HSE06@PBE gives rock-salt SrO (Fm-3m, cubic) a computed band gap of 5.02 eV. As measured, it has a band gap of 5.7 eV.
PW91 predicts that the (11-20) facet of trigonal Pb3 S2 Se1 (P-3m1, trigonal) (film 8.6 angstroms in thickness) (remark: doubtful: it includes the strain energy of another functional's geometry) has a surface energy of 0.26 J/m2.
LDA gives the (100) facet of orthorhombic As2 K2 Ni1 (Cmcm, orthorhombic) (film 12.8 angstroms in thickness) a surface energy of 0.39 J/m2.
AM05 predicts that aluminum substituting for tin in monoclinic Ge1 Sn1 Te2 (Cm, monoclinic) (1 out of 9) (remark: doubtful: it includes the strain energy of another functional's geometry) has an energy of substitution of 0.50 eV.
rev-vdW-DF2 gives a sheet of 3R-WS2 (layer number N = 1) an ionization potential of 5.93 eV. Experiment gives WS2 (R3m) an ionisation energy of 5.74 eV (film, 1 layer).
PBEsol predicts that CaCu5-type LaCu5 has a density of states within about 0.4 eV of the Fermi energy of 0.597 states/eV per atom.
PBEsol predicts that the (001) facet of orthorhombic SrRuO3 (film 8.3 angstroms in thickness) has a surface energy of 1.26 J/m2.
CHGNet 0.3.0 (machine-learned potential) predicts that the (11-20) facet of hexagonal Al2 C1 O1 (P-6m2, hexagonal) (film 3.4 angstroms in thickness) has a surface energy of 0.96 J/m2.
rev-vdW-DF2 gives carbon substituting for nitrogen (site 2 of 3) in trigonal N6 Nb1 Ti5 (P-3m1, trigonal) (doped with 16.7% carbon) a density of states within about 0.4 eV of the Fermi energy of 0.396 states/eV per atom.
PBE gives cubic Na1 O6 Ta2 (Fd-3m, cubic) a ΔEf of -2.39 eV atom⁻¹.
PBEsol predicts that orthorhombic Ge2 Pd1 Pt1 (Pmn2_1, orthorhombic) has a lattice parameter a of 3.652 Å, a lattice constant b of 5.715 Å, a c lattice constant of 6.135 Å, a volumetric mass density of 11.59 g/cm³, an average nearest-neighbour interatomic distance of 2.483 Å and a minimum distance between any two atoms of 2.479 Å.
PBE gives the (100) facet of tetragonal Fe2As (film 7.3 angstroms in thickness) an E_vac − EF of 4.53 eV.
PBEsol predicts that a neutral Si vacancy in diamond cubic Si (Fd-3m) (32-atom cell) (remark: doubtful: the moment doesn't fit the electron count, so bands are partly filled on this k-mesh) has a total spin moment ms of the cell of 0.667 μ_B and a maximum spin magnetic moment on a single atom of 0.038 μ_B.
WC predicts that the (110) facet of β-CsCl (film 17.5 angstroms in thickness) has an ionization potential of 5.23 eV. Measurements on CsCl (Pm-3m) find an ionisation energy of 7.71 eV (photoelectric threshold).
rev-vdW-DF2 predicts that a (110) film of Cl6 Cs2 W1 (thickness ≈ 7 Å) has an E_vac − EF of 4.32 eV.
MACE-MPA-0 (machine-learned potential) gives triclinic Ge1 N4 O2 Si2 Zr1 (P1, triclinic) a G_VRH of 46.78 GPa, an aggregate Young's modulus Y (VRH) of 119.8 GPa, a maximum phonon frequency at Γ (simulation cell) of 886.9 1/cm and an enthalpy of mixing ΔH_mix from the Cc end members GeSiN2O and ZrSiN2O of 58.55 meV per atom.
PBE+rVV10L predicts that a sheet of rhombohedral Bi2Se3 (R-3m, rhombohedral) (2L) has an ionization potential of 5.60 eV.
PBE gives cubic Mn (Fm-3m, cubic) (remark: doubtful) a volume per atom of 10.7 Å³/atom. When Mn (I-43m) is measured, the volume is 12.21 Å³/atom (298 K, diffraction).
PBE predicts that the (010) facet of orthorhombic Al2 Co1 Pt2 (Imm2, orthorhombic) (film 3.7 angstroms in thickness) has a surface energy of 1.58 J/m2.
r2SCAN gives the (111) facet of Cu3Au-type VIr3 (film 6.6 angstroms in thickness) a surface energy of 2.77 J/m2.
PBEsol predicts that sulfur substituting for nitrogen (next to 3 Si) in rhombohedral Ge3 N8 Si3 (R3, rhombohedral) (1 out of 16) (remark: doubtful) has an energy of substitution of 3.45 eV.
PBEsol+D3(BJ) gives rhombohedral Bi1 F4 Na1 (R-3m, rhombohedral) a lowest optical-branch frequency at the BZ center (negative for an imaginary mode) of 94.55 1/cm.
PBEsol+D3 gives the (100) surface of Mg5Se2Te3 (C2/m) (13.7 Å film) (remark: doubtful: it includes the strain energy of another functional's geometry) a surface energy of 0.65 J/m2.
r2SCAN predicts that the (010) facet of orthorhombic Be1 S2 Te1 Zn2 (Imm2, orthorhombic) (film 3.9 angstroms in thickness) has an ionization potential of 4.87 eV.
PBE+D3(BJ) gives a sheet of rhombohedral In1 Sb1 Se3 (R3m, rhombohedral) (2L) (remark: doubtful) a conduction band minimum below the vacuum level of 5.30 eV.
PBE gives the (100) surface of WP2 (C2/m) (7.4 Å film) an average nearest-neighbour interatomic distance of 2.436 Å, a distance between the top and bottom atomic planes of the slab of 5.803 Å and a minimum distance between any two atoms of 2.288 Å.
rev-vdW-DF2 predicts that trigonal Ni3 O8 Pt1 (P-3m1, trigonal) has a volumetric mass density of 6.654 g/cm³, an average nearest-neighbour interatomic distance of 1.903 Å, a lattice parameter a of 5.807 Å, a c lattice constant of 4.265 Å, a mean separation ⟨d⟩ between nickel and its 6 closest neighbors of 1.898 Å and a mean separation ⟨d⟩ between platinum and its 6 closest neighbors of 2.005 Å.
LDA predicts that the (110) facet of cubic Pb1 Te1 (Fm-3m, cubic) (film 13.5 angstroms in thickness) has a surface energy of 0.43 J/m2.
LDA predicts that the (010) facet of monoclinic As1 Ga3 P2 (Cm, monoclinic) (film 5.8 angstroms in thickness) has a conduction band minimum below the vacuum level of 5.20 eV.
PBEsol predicts that the (11-20) facet of rhombohedral Mg1 O2 Zn1 (R3m, rhombohedral) (film 8.2 angstroms in thickness) has an ionization potential of 5.29 eV.
PBE predicts that orthorhombic As1 Ga2 In2 P3 (Amm2, orthorhombic) has a volume per atom of 24.4 Å³/atom.
PBE gives the (100) facet of tetragonal Fe1 Ge4 Mn1 (I422, tetragonal) (film 5.9 angstroms in thickness) a density of states within about 0.2 eV of the Fermi energy of 0.631 states/eV per atom and a maximum spin magnetic moment on a single atom of 2.237 μ_B.